When KLiTe in P4/nmm (biaxial ε_∥ = +1.5%, (001) plane) is calculated with GGA-PBEsol, the lattice parameter a is 4.849 Å, the c is 7.550 Å, the mass density is 3.248 g cm⁻³, the average distance from each atom to its closest neighbor is 3.062 Å, the distance from lithium to the closest atom in its first coordination shell is 2.848 Å and the maximum first-shell bond length around lithium is 2.848 Å. Experiment gives unstrained KLiTe (P4/nmm) a = 4.839 Å (Guinier X-ray powder diffraction).
When In2GaAlSb4 in R3m (ε_[11-20] = -0.5%, uniaxial) is calculated with DFT-LDA, the total energy per atom referenced to zero strain is 0.158 meV atom⁻¹ and the uniaxial stress (tension positive) is -0.337 GPa.